hexagonal Ge2Sb2Te5 (space group P-3m1) by hybrid DFT (HSE06) => calculated direct gap E$_{g}$,dir 0.645 eV; vs experimental value: optical gap 0.5 eV (hexagonal)
rhombohedral aluminium carbide by PBE+D3(BJ) => calculated direct gap E$_{g}$,dir 2.032 eV
tetragonal sodium lanthanum sulfide (space group I4$_{1}$/amd, no. 141), initially I41/amd by DFT (PBE) => calculated direct gap E$_{g}$,dir 2.472 eV
trigonal ScInNAs (space group P3m1, no. 156) by GW (G0W0@PBE) => calculated direct gap E$_{g}$,dir 0.684 eV
trigonal ZnCd$_{2}$SeTe$_{2}$ (space group P3m1, no. 156), (0001) plane strained biaxially by +1.5% by HSE06@PBE => calculated direct gap E$_{g}$,dir 1.166 eV
CuZn2InSe4 (space group I-42m) by hybrid DFT (HSE06) => calculated direct gap E$_{g}$,dir 1.292 eV
orthorhombic ordered Si$_{0.5}$Ge$_{0.5}$O$_{2}$ (space group Pmn2$_{1}$, no. 31) by RPBE => calculated direct gap E$_{g}$,dir 2.615 eV
3C-SiC (space group F-43m), -1.5% uniaxial strain along [110] by DFT (r2SCAN) => calculated direct gap E$_{g}$,dir 4.933 eV; vs experimental value: unstrained SiC (3C, F-43m): smallest direct gap 6.0 eV (298 K)
rhombohedral ZnScInO$_{4}$ (space group R3m, no. 160), under biaxial strain of +1.6% in the (11$\bar{2}$0) plane, other dimensions fixed by DFT (PBE) => calculated direct gap E$_{g}$,dir 1.703 eV
BN (space group P63/mmc), +1% biaxial strain in the (0001) plane by PBE0@PBE => calculated direct gap E$_{g}$,dir 5.554 eV; vs experimental value: BN (hexagonal (layered), P63/mmc): smallest direct gap 6.42 eV (film, 300 K, photocurrent excitation spectroscopy)
rhombohedral Pt$_{3}$AlAgO$_{8}$ (space group R3m, no. 160) by HSE06@PBE => calculated direct gap E$_{g}$,dir 2.797 eV
ScTaCl8 (space group P2), +2% biaxial strain in the (001) plane, other dimensions held by DFT-LDA => calculated direct gap E$_{g}$,dir 2.036 eV
monoclinic ordered Hf$_{0.5}$Zr$_{0.5}$O$_{2}$ (space group Pc, no. 7), (100) plane strained biaxially by +1.5% by HSE06@PBE => calculated direct gap E$_{g}$,dir 6.205 eV
monoclinic NbScBa$_{2}$O$_{6}$ (space group C2/m, no. 12), in the unit cell of Ba$_{2}$NdNbO$_{6}$ by PBEsol0 => calculated direct gap E$_{g}$,dir 4.685 eV
orthorhombic ZrGe$_{3}$O$_{8}$ (space group C222, no. 21) by HSE06@PBE => calculated direct gap E$_{g}$,dir 4.303 eV
rhombohedral InLiNCl (space group R3m, no. 160) by DFT (PBE) => calculated direct gap E$_{g}$,dir 1.090 eV